{"compound": "monoclinic Zr₄Se₃S₅", "space_group": "Cm, #8", "method": "rVV10", "ΔHf [eV atom⁻¹]": -1.55}
{"compound": "tetragonal MgSe", "space_group": "P4₂/mnm, #136", "system": "ε_biax = -0.8% in the (100) plane", "observed": "unstrained MgSe (zincblende, F-43m): band gap = 4.0 eV", "method": "evGW@r2SCAN", "calculated E_gap [eV]": 4.94}
{"compound": "tetragonal SnSi₇C₈", "space_group": "P-4m2, #115", "method": "TASK", "calculated smallest valence-to-conduction band gap at the same k-point [eV]": 1.695}
{"compound": "PtPdIn", "space_group": "C2/m", "method": "PET-OMat-S (machine-learned potential)", "ΔHf [eV atom⁻¹]": -0.47}
{"compound": "Cu3Au-type Mn₃Ge", "system": "ε_biax = +2% in the (001) plane", "method": "GGA-PBEsol", "atomic volume [Å^3/atom]": 11.7}
{"compound": "NiCu4", "space_group": "I4/m", "system": "+2.4% biaxial strain in the (001) plane", "method": "GGA-PBEsol", "lowest q = 0 optical phonon frequency ν_opt (minus sign if imaginary) [cm⁻¹]": 165.1}
{"compound": "rhombohedral BN", "system": "+2% axial strain in the [11-20] direction", "observed": "BN (hexagonal (layered), P63/mmc): smallest direct gap = 6.42 eV (film, 300 K, photocurrent excitation spectroscopy)", "method": "rev-vdW-DF2", "calculated smallest valence-to-conduction band gap at the same k-point [eV]": 4.579}
{"compound": "ZrRhPdAu", "space_group": "Pmmm", "system": "-1.6% uniaxial strain along [010]", "method": "HSE", "calculated E_gap [eV]": 0.00}
{"compound": "trigonal Mn₆N", "space_group": "P-31m, #162", "system": "ε_biax = +0.8% in the (0001) plane", "method": "r2SCAN+rVV10", "density of states within about 0.2 eV of the Fermi energy [states/eV per atom]": 1.012, "strain energy [meV per atom]": 2.116, "average in-plane stress (σxx + σyy)/2 (tensile > 0) [GPa]": 4.161}
{"compound": "tetragonal CsSrH₂F", "space_group": "P4/mmm, #123", "method": "r²SCAN", "lowest q = 0 optical phonon frequency ν_opt (minus sign if imaginary) [cm⁻¹]": 44.65, "average high-frequency dielectric constant": 2.742, "polarization-averaged long-wavelength refractive index": 1.656, "optical birefringence (extraordinary minus ordinary)": -0.012}
{"compound": "tetragonal NbRh", "space_group": "P4/mmm, #123", "system": "ε_biax = +0.8% in the (100) plane", "method": "HSE", "remark": "without LO-TO splitting", "highest optical phonon frequency at Γ [cm⁻¹]": 217}
{"compound": "orthorhombic CdPb₃TeSSe₂", "space_group": "Amm2, #38", "method": "HSE", "remark": "doubtful: it includes the strain energy of another functional's geometry", "ΔHf [eV atom⁻¹]": -0.51}
{"compound": "monoclinic AlGaSe₂", "space_group": "Cm, #8", "method": "r2SCAN+D3(BJ)", "lowest q = 0 optical phonon frequency ν_opt (minus sign if imaginary) [cm⁻¹]": 54.22}
{"compound": "orthorhombic CoPtNi", "space_group": "Imm2, #44", "method": "OFR2", "ΔHf [eV atom⁻¹]": -0.07}
{"compound": "triclinic InGaAlBAs₂N₂", "space_group": "P1, #1", "method": "optB88-vdW", "remark": "doubtful: it includes the strain energy of another functional's geometry", "ΔHf [eV atom⁻¹]": -0.36}
{"compound": "hexagonal Ti₄C₂SbTe", "space_group": "P-6m2, #187", "method": "GGA-PBEsol", "atomic volume [Å^3/atom]": 14.6}
{"compound": "orthorhombic MoSnPb", "space_group": "Ima2, #46", "method": "PET-OMat-S (machine-learned potential)", "ΔHf [eV atom⁻¹]": 0.23}
{"compound": "cubic CaF₂", "space_group": "Fm-3m, #225", "system": "(110)-plane biaxial strain: +3%, cell clamped out of plane", "observed": "unstrained CaF2 (fluorite, Fm-3m): band gap = 12.2 eV (low temperature)", "method": "HSE", "calculated E_gap [eV]": 9.00}
{"compound": "tetragonal LaLu₃Co₄Si₄", "space_group": "I4mm, #107", "method": "r²SCAN", "atomic volume [Å^3/atom]": 17.4}
{"compound": "trigonal MgTiTeO₆", "space_group": "P312, #149", "method": "PBEsol+DMFT", "largest local d moment surviving at long times in the paramagnet [μB]": 0.014, "largest instantaneous d-shell magnetic moment [μB]": 1.142}
{"compound": "VAl2F4", "space_group": "I4/mmm", "method": "DFT-LDA", "calculated E_gap [eV]": 0.00}
{"compound": "orthorhombic Ba₃Sr₄O₇", "space_group": "Immm, #71", "system": "-3.6% axial strain in the [001] direction", "method": "r²SCAN", "remark": "without LO-TO splitting", "highest optical phonon frequency at Γ [cm⁻¹]": 450}
{"compound": "monoclinic GeSn₄C", "space_group": "Cm, #8", "method": "DFT-LDA", "remark": "doubtful: it includes the strain energy of another functional's geometry", "ΔHf [eV atom⁻¹]": 0.42}
{"compound": "stannite Cu₂ZnSiS₄", "method": "PET-OMAD-S (machine-learned potential)", "ΔHf [eV atom⁻¹]": -0.60}